formula; space group; case; experiment; theory; remark; theoretical band gap [eV]
Ag3AsSe4; P-43m; -; -; HSE06; doubtful; 0.41
Ga3BAs4; P-4m2; same cell size and shape as Ga3BP4; -; HSE06; -; 0.93
Ag2RhO2F; P-3m1; -; -; HSE06; -; 0.95
Cu2CdGeSeTe3; Cm; +0.75% (001) biaxial strain; -; HSE03+SOC; -; 0.34
cubic dicalcium stannide; Fm-3m; -2% [001] uniaxial strain; unstrained Ca2Sn (PbCl2 type, Pnma): band gap 0.9 eV; HSE06; -; 0.99
aluminum arsenide (AlAs); P4_2/mnm; -1.2% [110] uniaxial strain; unstrained AlAs (F-43m): band gap 2.17 eV (300 K); optPBE-vdW; -; 1.35
MgCd5S4Se2; Cm; -; -; HSE06; -; 2.18
HgCd4Se5; R3m; -; -; N12-SX; -; 0.92
Ga3NP2; I-4m2; -3% [001] uniaxial strain; -; LDA (VWN); -; 0.38
Mo2TiS3Se3; P3m1; same cell size and shape as Hf2TiS3Se3; -; HSE06; -; 0.00
CaMgSi; F-43m; -; CaMgSi (Pnma): band gap 0.26 eV (photoemission); DD-r2SCANH; -; 1.19
Ca2ScSe3; C2/m; -; -; PBEsol; -; 0.00
LuScB2O6; R-3; -; -; DD-RSH-CAM; -; 9.11
TiSi3C4; P3m1; pressure: 5 GPa; -; GFN1-xTB (tight binding); -; 0.50
cotunnite HfO2; Pnma; -; HfO2 (amorphous): band gap 5.7 eV (electron energy loss spectroscopy); GW (G0W0@r2SCAN); -; 4.89
HfIrCu; Cmcm; +1.6% biaxial strain in the (010) plane; -; HSE06; -; 0.00
CsH2I; Pmmn; +1.6% (001) biaxial strain; -; HISS; -; 5.83
AlGeP; R3m; on the lattice of AlSiP; -; optB88-vdW; -; 0.55
alpha-calcium fluoride; -; +1% (110) biaxial strain; unstrained CaF2 (fluorite, Fm-3m): band gap 12.0 eV; r2SCAN; -; 7.94
Cd3Mg2SeTe4; I-4m2; at 4 GPa; -; PBEsol; -; 1.27
ZnAl2SeTe3; P1; -2.25% uniaxial strain along [001], other dimensions held; -; PBEsol; -; 1.56
In2PSb; C2/m; -; -; HSE06; -; 0.00
TaB; Cmcm; +1.6% biaxial strain in the (001) plane, other dimensions held; unstrained TaB (Cmcm): band gap 0 eV (a metal, no gap); HSEsol; -; 0.00
AgAlSSe; Pm; -; -; HISS; -; 1.56